Simulation summary

At the WC level, AuCuSnBi [Pmm2] shows a density of states within about 0.2 eV of the Fermi level of 0.413 states/eV per atom. At the PBE level, monoclinic Al₆Se₇ [P2₁/m] (under biaxial strain of +1% in the (100) plane) shows a longest distance from Se to its first shell of neighbours of 2.755 Å and a strain normal to the (100) plane of -0.579 %. According to PBEsol, CuZnO2 [R3m] has a formation energy of -0.96 eV/atom. At the PET-OMat-S (machine-learned potential) level, ZrSn3S8 [R-3m] shows a volume of 24.3 Å³/atom. At the AM05 level, orthorhombic ZrSnO₄ [Cmmm] shows a computed band gap of 2.08 eV. According to PBE, monoclinic MgPbGe₂N₄ [Cm] (P = 2 GPa) has a volume of 14.1 Å³/atom. At the PBEsol level, orthorhombic ZnHg₃S₃Te [Pmm2] (fixed CdHg₃S₃Te cell) shows a density of states within about 0.2 eV of the Fermi level of 0.435 states/eV per atom. At the PBEsol level, orthorhombic TiTa [Cmmm] (under biaxial strain of +1% in the (001) plane) shows a lattice constant a of 3.261 Å, a lattice constant b of 4.638 Å, a lattice constant c of 4.533 Å, a density of 11.09 g/cm³, a mean distance to the nearest neighbour of 2.792 Å and a shortest distance from Ti to its first shell of neighbours of 2.792 Å. According to GLLB-SC, MgCdTe2 [R3m] (-0.75% biaxial strain in the (0001) plane) has a hole mass (harmonic mean over directions) of 0.322 m_e. According to PBEsol, trigonal GeSi₃C₃Sn [P3m1] (P = 9 GPa) has a density of states within about 0.2 eV of the Fermi level of 0.182 states/eV per atom. At the PBE level, hexagonal WNbAlN₃ [P6̄2c] shows a density of 8.815 g/cm³, a mean distance to the nearest neighbour of 1.952 Å, a lattice constant a of 5.062 Å and a lattice constant c of 5.870 Å. At the PET-MAD-S 1.6 (machine-learned potential) level, YInAl2N4 [Pmmm] shows a formation energy of -0.85 eV/atom. According to PBE, tetragonal hafnium titanate [I4₁md] (under biaxial strain of +0.75% in the (001) plane) has a hole mass (harmonic mean over directions) of 2.724 m_e. According to rev-vdW-DF2, GeBi3SbTe7 [P3m1] (at 1 GPa) has a lattice constant a of 4.335 Å, a lattice constant c of 23.63 Å, a density of 7.403 g/cm³, a mean distance to the nearest neighbour of 3.050 Å, a shortest distance from Sb to its first shell of neighbours of 3.015 Å and a longest distance from Sb to its first shell of neighbours of 3.185 Å. According to PBE, MnO2 [P42nm] has a volume of 9.4 Å³/atom. As measured, MnO2 (P42/mnm) has a volume of 9.25 Å³/atom (diffraction). At the MACE-MPA-0 (machine-learned potential) level, hexagonal NaNbSe₂ [P6₃/mmc] (under biaxial strain of +1.2% in the (0001) plane) shows a volume of 21.2 Å³/atom. In the lab, unstrained NaNbSe2 (P63/mmc) shows a volume of 20.10 Å³/atom (diffraction).